Calculated properties

Calculations on tetragonal NaMoIn2F6 [No. 139] with r²SCAN yield a mean atomic volume of 15.8 A^3/atom.
With r2SCAN-L, we obtain for orthorhombic MnAu5 [No. 59] (ISPIN = 1) a N(E) within ~0.4 eV of EF of 1.308 states/eV per atom.
Calculations on La3PdNi2 [P4/mmm] with MACE-MPA-0 (machine-learned potential) yield a compression modulus of 58 GPa.
As measured, CrB2 (hexagonal C32 (AlB2-type), P6/mmm) has an ordered moment of 0.5 μB (single crystal, for Cr, neutron scattering). With r²SCAN, we obtain for orthorhombic chromium diboride [No. 65] (↑↑↓↓ spin order) a largest on-site spin moment of 1.984 Bohr magnetons.
Calculations on trigonal RuCoNi [No. 156] with v2-sregTM yield a N(E) within ~0.2 eV of EF of 1.118 states/eV per atom, a spin polarization near the Fermi level of -36.25 % and a largest on-site spin moment of 1.843 Bohr magnetons.
Calculations on cubic Li2PtBr6 [No. 225] with r²SCAN yield a formation enthalpy of -0.92 eV atom⁻¹.
Calculations on Cs2SI2Br4 [I4/mmm] with GGA-PBEsol yield a lowest optical phonon frequency at Γ (imaginary shown as negative) of 32.02 1/cm.
Calculations on trigonal Li2TiCl6 [No. 162] with HSE06+D3 yield a computed band gap of 3.60 eV.
Calculations on Fe4CoGa5 [P4/mmm] with PBEsol+DMFT yield a maximum long-time d-shell magnetic moment in the paramagnetic phase of 0.729 Bohr magnetons, an instantaneous d-shell moment (maximum over sites) of 1.819 Bohr magnetons and a QP mass enhancement of 1.821.
Calculations on trigonal K2AgF3 [No. 164] with WC yield a Voigt–Reuss–Hill shear modulus of 12.01 GPa, a modulus of elasticity (Hill average) of 33.00 GPa, a C11 of 60.52 GPa, a C12 of 38.46 GPa and a C13 of 35.28 GPa.
With mBEEF, we obtain for orthorhombic CuPt2AgAl4 [No. 47] a N(E) within ~0.2 eV of EF of 0.247 states/eV per atom.
With r²SCAN, we obtain for triclinic manganese fluorotitanate [No. 2] (under biaxial strain of -3% in the (010) plane, other dimensions fixed) (remark: doubtful) an average electron effective mass of 6.58 m_0.